DFT results

Compound & Space group & Method & Remark & Result & measured \\
\hline
FeBe31O32 & Fmm2, orthorhombic & r²SCAN & the magnetic order is undecided & largest atomic magnetic moment 3.11 μB; Js 0.10 T; energy advantage of parallel spin alignment over the best alternative arrangement 0.0 meV per magnetic atom & - \\
VTcOF5·4H2O & P2_1, monoclinic & r2SCAN+U+rVV10 & the magnetic order is undecided & largest atomic magnetic moment 1.39 μB; Js 0.07 T; energy advantage of parallel spin alignment over the best alternative arrangement -36 meV per magnetic atom & - \\
Nb16Li15O48 & R3, rhombohedral & r²SCAN & - & largest atomic magnetic moment 0.08 μB; Js 0.01 T; magnitude of the spin polarization at the Fermi level 79 %; energy advantage of parallel spin alignment over the best alternative arrangement 5 meV per magnetic atom & - \\
ZnFeMn6N2 & P4/mmm, tetragonal & r²SCAN & the magnetic order is undecided & largest atomic magnetic moment 3.09 μB; Js 1.59 T; magnitude of the spin polarization at the Fermi level 13 %; energy advantage of parallel spin alignment over the best alternative arrangement -13 meV per magnetic atom & - \\
FeGaSn & I4mm & r²SCAN & - & largest atomic magnetic moment 2.24 μB; Js 0.00 T; magnitude of the spin polarization at the Fermi level 0.00 %; energy advantage of parallel spin alignment over the best alternative arrangement -81 meV per magnetic atom & - \\
Hf2Ge & Pnma, orthorhombic & r²SCAN & the magnetic order is undecided & largest atomic magnetic moment 0.19 μB; Js 0.00 T; magnitude of the spin polarization at the Fermi level 0.00 %; energy advantage of parallel spin alignment over the best alternative arrangement -2 meV per magnetic atom & - \\
RhMo7P16O56 & P-1, triclinic & r2SCAN+U & the magnetic order is undecided & largest atomic magnetic moment 1.15 μB; Js 0.10 T; energy advantage of parallel spin alignment over the best alternative arrangement -1 meV per magnetic atom & - \\
ZnIrNp2Ge2 & Pmc2_1, orthorhombic & r²SCAN & the magnetic order is undecided & largest atomic magnetic moment 3.61 μB; Js 0.70 T; magnitude of the spin polarization at the Fermi level 49 % & - \\
RhSc3Si3 & Pnma, orthorhombic & r²SCAN & the magnetic order is undecided & largest atomic magnetic moment 0.06 μB; Js 0.02 T; magnitude of the spin polarization at the Fermi level 18 % & - \\
WIrSb4C6O6F26 & P1, triclinic & r2SCAN+rVV10 & the magnetic order is undecided & largest atomic magnetic moment 0.30 μB; Js 0.02 T; energy advantage of parallel spin alignment over the best alternative arrangement 0.0 meV per magnetic atom & - \\
Sc2MgHf & R-3m & r²SCAN & the magnetic order is undecided & largest atomic magnetic moment 0.22 μB; Js 0.00 T; magnitude of the spin polarization at the Fermi level 0.00 %; energy advantage of parallel spin alignment over the best alternative arrangement -2 meV per magnetic atom & - \\
MoOsZn4 & F-43m & r²SCAN & - & largest atomic magnetic moment 0.62 μB; Js 0.00 T; magnitude of the spin polarization at the Fermi level 0.00 %; energy advantage of parallel spin alignment over the best alternative arrangement -6 meV per magnetic atom & - \\
RuBi8Sb3S16Br4 & C2/m, monoclinic & r2SCAN+rVV10 & - & largest atomic magnetic moment 0.33 μB; Js 0.00 T; energy advantage of parallel spin alignment over the best alternative arrangement -15 meV per magnetic atom & - \\
Pd2MnSn & Fm-3m & r²SCAN & - & largest atomic magnetic moment 4.21 μB; Js 0.78 T; magnitude of the spin polarization at the Fermi level 10 % & ordered moment = 4.23 μB (for Mn, magnetic and neutron diffraction study), saturation moment per atom = 1.06 μB (L21, spontaneous magnetisation at 4.2 or 5 K) \\
SnMnTeO6 & P321, trigonal & r2SCAN+U & the magnetic order is undecided & largest atomic magnetic moment 4.23 μB; Js 0.18 T; energy advantage of parallel spin alignment over the best alternative arrangement -4 meV per magnetic atom & ordered moment = 5.1 μB (chiral trigonal, MnSb2O6 type, for Mn, 3 K, neutron powder diffraction), saturation moment per atom = 0.5444 μB (chiral trigonal, MnSb2O6 type, powder, 2.5 K, pulsed-field magnetisation) \\
Ga3Fe7 & C2/m, monoclinic & r²SCAN & - & largest atomic magnetic moment 2.72 μB; Js 1.67 T; magnitude of the spin polarization at the Fermi level 20 %; energy advantage of parallel spin alignment over the best alternative arrangement 46 meV per magnetic atom & - \\
Mn8CuY7Te8O48 & P1, triclinic & r2SCAN+U & the magnetic order is undecided & largest atomic magnetic moment 3.35 μB; Js 0.40 T; energy advantage of parallel spin alignment over the best alternative arrangement 1 meV per magnetic atom & - \\
IrFe8 & R-3, rhombohedral & r²SCAN & - & largest atomic magnetic moment 2.86 μB; Js 2.39 T; magnitude of the spin polarization at the Fermi level 53 %; energy advantage of parallel spin alignment over the best alternative arrangement 252 meV per magnetic atom & - \\
Ga2Co3Mn3 & Pmmm, orthorhombic & r²SCAN & the magnetic order is undecided & largest atomic magnetic moment 3.55 μB; Js 1.74 T; magnitude of the spin polarization at the Fermi level 24 %; energy advantage of parallel spin alignment over the best alternative arrangement 2 meV per magnetic atom & - \\
CrSeCl & Pmmn, orthorhombic & r2SCAN+rVV10 & the magnetic order is undecided & largest atomic magnetic moment 2.82 μB; Js 0.54 T; energy advantage of parallel spin alignment over the best alternative arrangement 0.0 meV per magnetic atom & - \\
Zn23Gd6 & Fm-3m, cubic & GGA-PBEsol & - & largest atomic magnetic moment 7.02 μB; Js 0.00 T; magnitude of the spin polarization at the Fermi level 0.00 %; energy advantage of parallel spin alignment over the best alternative arrangement -13 meV per magnetic atom & - \\
Al3Fe8 & R-3m, rhombohedral & r2SCAN+rVV10 & - & largest atomic magnetic moment 2.64 μB; Js 1.70 T; magnitude of the spin polarization at the Fermi level 51 %; energy advantage of parallel spin alignment over the best alternative arrangement 39 meV per magnetic atom & - \\
V16Zn15SrO48 & P1, triclinic & r2SCAN+U & the magnetic order is undecided & largest atomic magnetic moment 0.79 μB; Js 0.22 T; energy advantage of parallel spin alignment over the best alternative arrangement 0.0 meV per magnetic atom & - \\
nickel dioxide & Pa-3, cubic & r²SCAN & - & largest atomic magnetic moment 1.59 μB; Js 0.00 T; energy advantage of parallel spin alignment over the best alternative arrangement -28.5 meV per magnetic atom & - \\